DFT results

Compound & Space group & Case & Functional & Remark & Result & lab value \\
\hline
Hf$_2$SnS$_4$Se$_2$ & P$\bar{3}$m1, trigonal & - & DD-r²SCANH & - & calculated lowest direct bandgap 2.017 eV & - \\
ZrAg$_2$ & I4/mmm, tetragonal & at the lattice parameters of YAg$_2$ & HSE06 & without LO-TO splitting & top zone-centre optical mode 143 cm⁻¹ & - \\
Ga$_2$BNP$_2$ & Cm, monoclinic & - & PBEsol & - & calculated energy band gap 0.2 eV & - \\
Ag2GaBSSe3 & P1 & - & r2SCAN & - & electron effective mass 0.16 m_e & - \\
FrRbSe3S & Cm & - & PBEsol & - & formation energy per atom -0.6 eV per atom & - \\
Pb$_2$NiN$_2$ & Fmmm, orthorhombic & - & r2SCAN & - & average DOS within approximately ±0.4 eV of the Fermi level 0.298 states/eV per atom; highest Γ-point phonon frequency of the simulation cell 702.9 cm⁻¹; maximum local spin moment 1.093 μB & - \\
NaAgGa$_2$Te$_4$ & I$\bar{4}$, tetragonal & - & AM05 & - & K$_0$ 33 GPa & - \\
PdAg$_3$ & I4/mmm, tetragonal & - & PBEsol & - & ρ(300 K) 2 uOhm cm & - \\
InGa4As2Sb3 & R3m & +1.5% uniaxial strain along [0001], other dimensions held & r2SCAN & - & frequency of the lowest Γ-point optical mode (negative values denote imaginary frequencies) 34.73 cm⁻¹ & - \\
CdS & R3m & - & SCAN+rVV10 & - & average volume per atom 25 Å³ per atom & CdS (F-43m): volume = 24.81 Å³/atom (diffraction) \\
Mg$_2$ZnS$_3$ & P6$_3$/mcm, hexagonal & - & r2SCAN & - & frequency of the lowest Γ-point optical mode (negative values denote imaginary frequencies) 87.61 cm⁻¹; isotropic average of the lattice thermal conductivity tensor at room temperature 4.709 W/m·K; basal-plane (⊥ c) lattice thermal conductivity at room temperature 4.003 W/m·K; c-axis κ$_{lat}$ at room temperature 6.123 W/m·K; directionally averaged lattice thermal conductivity at room temperature without isotope scattering 4.852 W/m·K & - \\
GaAl$_4$BN$_6$ & Cm, monoclinic & - & PET-MAD-S 1.6 (machine-learned potential) & - & formation energy per atom -1.3 eV per atom & - \\
YScIn2N4 & I-4m2 & - & PBEsol on HSE06 bands + SOC & doubtful & hole mobility μ$_h$ at room temperature (averaged over directions) 49.68 cm²/Vs; 300 K ab-plane hole mobility μ$_h$ 67.15 cm²/Vs; mean in-plane hole mobility at room temperature (plane of strain) 67.15 cm²/Vs & - \\
L12 TaCo3 & Pm-3m & - & HISS+SOC & - & average volume per atom 11 Å³ per atom & volume = 12.36 Å³/atom (diffraction) \\
AgCu$_2$I$_4$ & I$\bar{4}$, tetragonal & - & MS2 & - & calculated energy band gap 0.0 eV & - \\
V$_2$Ti$_2$CN & Pm, monoclinic & - & r2SCAN & - & electron-phonon coupling constant λ 0.428; 300 K electron mean free path 3.209 nm & - \\